Simulation summary

compound & space group & case & functional & remark & B_0 [GPa] & observed \\
\hline
YSc4N5 & Immm & - & SevenNet-0 (machine-learned potential) & - & 196 & - \\
In2PAs & P-4m2 & - & RPBE & - & 50 & - \\
B1 cadmium selenide & - & - & PBEsol & - & 72 & bulk modulus = 74 GPa (6-coordinate, high-pressure phase) \\
BeGeBi2 & R3m & - & MACE-MPA-0 (machine-learned potential) & - & 46 & - \\
GaInS2 & P6_3mc & - & r2SCAN+rVV10 & - & 33 & - \\
ScAgSSe & Cc & - & PET-OMat-S (machine-learned potential) & - & 51 & - \\
Hf2ZnMgO6 & R3 & - & SevenNet-0 (machine-learned potential) & - & 152 & - \\
AlB2-type scandium diboride & P6/mmm & - & PET-OMAD-S (machine-learned potential) & - & 178 & bulk modulus = 196 GPa (powder, high-pressure X-ray diffraction) \\
Zn3SSeTe & P3m1 & - & PET-OMat-S (machine-learned potential) & - & 53 & - \\
Zn6S2Se3Te & P3m1 & - & LDA & - & 71 & - \\
zinc-blende CdTe & F-43m & - & LDA+U & - & 46 & bulk modulus = 42 GPa (cubic ZnS type, mean cation polyhedral modulus, equals crystal's by symmetry) \\
Ge4S3Te & R-3m & - & PET-OMAD-S (machine-learned potential) & - & 65 & - \\
HfZrTi2Si4 & Pm & - & PET-OMat-S (machine-learned potential) & - & 144 & - \\
Au2CuAl & I-4m2 & - & PBEsol & - & 161 & - \\
Ga2AlN3 & Immm & - & SevenNet-l3i5+D3(BJ) (machine-learned potential) & - & 237 & - \\
GaSc3C & Pm-3m & - & RPBE & - & 94 & - \\
4H-silver & P6_3/mmc & - & MACE-MPA-0 (machine-learned potential) & - & 81 & Ag (fcc, Fm-3m): bulk modulus = 100 GPa (commercial purity) \\
trigonal tellurium & P3_221 & - & PBE+D3(BJ) & - & 38 & bulk modulus = 23 GPa (measurement temperature between 1 and 300 K) \\
Cs3Bi & Fm-3m & at 2 GPa & r2SCAN+SOC & - & 19 & - \\
Sc2YN3 & I4/mmm & - & PBEsol & - & 191 & - \\
rutile tin dioxide & P4_2/mnm & - & PBEsol & - & 191 & bulk modulus = 218 GPa (rutile, K' fixed at 7) \\
B1 lanthanum antimonide & - & - & PBE+D4 & - & 57 & bulk modulus = 71.5 GPa \\
NbLaBa2O6 & C2/m & - & PBE+D3(BJ) & - & 124 & - \\
AlLi2Ti & Fm-3m & - & PBE & - & 59 & - \\
gamma-iron & - & - & MACE-MPA-0 (machine-learned potential) & not the ground state & 63 & bulk modulus = 127 GPa (fcc, zero-pressure value from linear pressure fit, synchrotron X-ray diffraction) \\
SrBrI & P3m1 & - & LDA & - & 18 & - \\
Cd2HgTe3 & P3m1 & - & Stillinger-Weber (force field) & - & 43 & - \\
Co3HgC & Pm-3m & - & MACE-MPA-0 (machine-learned potential) & - & 183 & - \\
Bi2LaCaO6 & Fm-3m & - & MACE-MPA-0 (machine-learned potential) & - & 102 & - \\
Hg5SSe4 & I-4m2 & - & Stillinger-Weber (force field) & - & 55 & - \\
InScYN3 & P-3m1 & P-3m1 order with 33% unlike pairs & PET-OMat-S (machine-learned potential) & - & 163 & - \\
VCa3Se4 & Pm-3m & - & r2SCAN & - & 56 & - \\